Formula & Symmetry & Case & experiment & Functional & Remark & Result \\
\hline
α-TiO (100) surface & - & 9.7 Å thick film & - & rev-vdW-DF2 & - & density of states within about 0.2 eV of the Fermi level 0.523 states/eV per atom \\
ordered Mg$_{0.75}$Cd$_{0.25}$Te & P$\bar{4}$3m & neutral antisite cadmium on the magnesium sublattice, 32-atom cell, μ$_i$ = μ$_i$(pure element) & - & MACE-MPA-0 (machine-learned potential) & - & formation energy 0.83 eV \\
Sr$_4$AlTaO$_8$ & C2/m & nitrogen dopant on an oxygen site (next to 1 Ta), 12.5% N-doped & - & HSE06@PBE & - & calculated widest gap near the Fermi level 2.319 eV; calculated gap between filled and empty levels 2.036 eV; net spin moment of the cell 1 μB; largest spin moment on one atom 0.252 μB \\
ordered Ta$_{0.5}$Nb$_{0.5}$MoAl$_6$ & Pmmm & tungsten dopant on a molybdenum site, on 1 of 4 sublattice sites & - & r²SCAN & doubtful: the cells may differ in a second way, such as a distortion that only some of them made, so their differences needn't come from the stated change & density of states within about 0.4 eV of the Fermi level 0.258 states/eV per atom \\
TlSe-type TlInSe$_2$ & - & tin dopant on an indium site, on 1 of 8 sublattice sites & - & r²SCAN & - & substitution energy 1.41 eV \\
YScAl$_2$N$_4$ & R$\bar{3}$m & - & - & HSE06 & - & calculated widest gap near the Fermi level 1.628 eV; calculated gap between filled and empty levels 1.628 eV \\
ilmenite-type LiTaO$_3$ & R$\bar{3}$ & neutral oxygen self-interstitial, 40-site supercell & undoped LiTaO3 (R3c): band gap 4.7 eV & GGA-PBEsol & - & calculated widest gap near the Fermi level 3.809 eV; calculated gap between filled and empty levels 3.809 eV \\
α-Si$_3$N$_4$ & - & sulfur dopant on a nitrogen site (site 2 of 4), on 1 of 16 sublattice sites & - & GGA-PBE & doubtful: the moment doesn't fit the electron count, so bands are partly filled on this k-mesh & net spin moment of the cell 0.893 μB; largest spin moment on one atom 0.050 μB \\
Hf2RuNi & P4/mmm & - & - & MACE-MPA-0 (machine-learned potential) & - & formation energy -0.60 eV/atom \\
ordered Ge$_{0.5}$Si$_{0.5}$O$_2$ & P$\bar{4}$2$_1$m & - & - & LDA & doubtful: it includes the strain energy of another functional's geometry & formation energy -2.57 eV/atom \\
ordered Si$_{0.5}$Ge$_{0.5}$ & Imm2 & neutral antisite silicon on the germanium sublattice (site 5 of 5), supercell of 30 atoms, under silicon-rich conditions & - & SevenNet-l3i5 (machine-learned potential) & - & formation energy 0.07 eV \\
Pb$_4$CdSTe$_4$ (11$\bar{2}$0) surface & R3m & 6.6 Å thick film & - & HSE06 & - & ionization potential 4.87 eV \\
ordered GaAs$_{0.75}$P$_{0.25}$ & P$\bar{4}$3m & - & GaAs0.75P0.25 (alloy, F-43m): band gap 1.72 eV (film, photoluminescence) & HSE06@PBE & - & calculated band gap 1.21 eV \\
rock-salt CsCl & Fm-3m & (001) surface, 6.9 Å film & - & PBE+D3(BJ) & doubtful: it includes the strain energy of another functional's geometry & surface energy 0.18 J/m2 \\
3R-MoSSe & R3m & sheet, 4 layers & - & PBE+D3(BJ) & doubtful & work function 5.72 eV \\
SrAu$_5$ & P6/mmm & neutral gold vacancy defect (6-fold site), 36-site supercell & - & r²SCAN & - & density of states within about 0.4 eV of the Fermi level 0.331 states/eV per atom \\